Calculated properties

Within DFT-r2SCAN, cinnabar-type mercuric telluride is found to have a theoretical minimum vertical band gap of 0.990 eV. As measured, HgTe (F-43m) has a band gap of 0 eV (a semimetal, at an unstated temperature).
Within Stillinger-Weber (force field), zinc-blende CdS (F-43m) (+1% uniaxial strain along [111]) (remark: without LO-TO splitting) is found to have a highest phonon wavenumber at q = 0 (without LO–TO splitting) of 381 1/cm. Measurements on CdS (F-43m) find a highest zone-centre phonon of 246 cm⁻¹ (film, 4.1 nm, 100 K, in situ resonant Raman).
Within DFT-PBEsol, LaYFe2O6 (P-3m1) (remark: not the ground state) is found to have a formation energy from the elements of -2.4 eV per atom.
α-silicon nitride was studied in DFT-PBE, where its theoretical E$_{g}$ equals 4.7 eV. Experimentally, it has an optical gap of 5.6 eV (powder, diffuse reflectance edge).
Within AM05, YTlO3 (R32) is found to have a theoretical minimum vertical band gap of 1.359 eV.
Within PET-OMat-S (machine-learned potential), L10 NiFe (P4/mmm) (biaxial ε$_{∥}$ = -1.5%, (001) plane) is found to have an energy difference ΔE with respect to the unstrained lattice of 3.653 meV per atom and a mean in-plane normal stress in the tension-positive convention of -3.653 GPa.
Within DFT-PBEsol, Ca6PAs3 (R-3m) is found to have a formation energy from the elements of -0.9 eV per atom.
WAl5 (P6322) (-0.8% uniaxial strain along [0001]) was studied in DFT-r2SCAN, where its lattice constant a equals 4.872 angstrom, its unit cell dimension c equals 8.755 angstrom, its ρ$_{calc}$ equals 5.881 g cm⁻³, its mean nearest-neighbor separation equals 2.723 angstrom, its shortest Al nearest-neighbour distance equals 2.720 angstrom and its longest Al bond length in the first coordination shell equals 2.843 angstrom. Experimentally, unstrained WAl5 (δ, hexagonal MoAl5-type) has a density of 5.71 g/cm³ (X-ray).
Within PET-MAD-S 1.6+D3(BJ) (machine-learned potential), W4S3Se5 (P3m1) (-2% biaxial strain in the (0001) plane) is found to have an energy difference ΔE with respect to the unstrained lattice of 12.89 meV per atom and a mean in-plane normal stress in the tension-positive convention of -5.351 GPa.
MnFe$_{3}$Ni$_{3}$Co (Pmm2) (at 6 GPa) was studied in DFT-r2SCAN, where its total magnetic moment per atom equals 2.0 μB per atom.
Sn$_{4}$S$_{5}$Se$_{3}$ (Cm) (under uniaxial strain of -3.6% in the [010] direction) was studied in PET-OMat-S (machine-learned potential), where its energy difference ΔE with respect to the unstrained lattice equals 6.906 meV per atom and its axial stress under uniaxial loading (tensile positive) equals -2.543 GPa.
Co$_{4}$InAl (P$\bar{6}$m2) was studied in PET-OMat-S (machine-learned potential), where its formation energy from the elements equals 0.1 eV per atom.
SrAu$_{2}$Se$_{4}$ (I4$_{1}$/a) was studied in DFT-PBEsol, where its theoretical minimum vertical band gap equals 0.499 eV.
Within DFT-PBEsol, Hf$_{6}$WGa$_{2}$ (P$\bar{6}$2m) is found to have a formation energy from the elements of -0.2 eV per atom.
Within DFT-PBEsol, ZrNiSi2 (Pmn21) (-1% biaxial strain in the (010) plane) is found to have a longest Ni bond length in the first coordination shell of 2.587 angstrom and a perpendicular strain ε$_{⊥}$ along the (010) normal of 1.099 %.
Within mBJ, InAlO$_{3}$ (Cm) is found to have a m$_{h}$* (harmonic average over directions) of 3.323 m_e.